| Crystal | Symmetry | System | Method | ΔHf [eV per atom] | observed |
|---|---|---|---|---|---|
| rhombohedral CdGa₄Sb₄S | R3m, no. 160 | - | r2SCAN+rVV10 | -0.3 | - |
| tetragonal Li₂ZrWN₄ | I-4, no. 82 | - | DFT (r2SCAN) | -1.0 | - |
| Cu7O8 | Fm-3m | - | DFT (r2SCAN) | -0.7 | - |
| monoclinic Th₂HfTe₇ | P2₁/m, no. 11 | - | r2SCAN+rVV10 | -1.1 | - |
| AgCdZnF5 | Pmmm | no spin | r2SCAN+U | -2.0 | - |
| TlAuF4 | P4/mbm | - | DFT (r2SCAN) | -1.6 | - |
| rhombohedral La₂CI₂ | R-3m, no. 166 | - | DFT (r2SCAN) | -1.1 | - |
| tetragonal LiBaInAs₂ | I-4m2, no. 119 | - | HSEsol | -0.9 | - |
| tetragonal SrMoO₄ | - | - | r2SCAN+U | -2.7 | formation enthalpy -1549 kJ/mol (298 K, Kubaschewski's thermochemical tables) |
| monoclinic GdMg₇Rh₂ | P2/m, no. 10 | - | DFT (r2SCAN) | -0.3 | - |
| cubic LiTaO₃ | Im-3, no. 204 | - | DFT (r2SCAN) | -2.9 | LiTaO3 (hexagonal, R3c): formation enthalpy -1419.2 kJ/mol (298 K) |
| Ni3TeO6 | R-3 | - | r2SCAN+U | -1.2 | Ni3TeO6 (R3): formation enthalpy -1.311 eV/atom (powder, 298 K, transpiration vapour pressure) |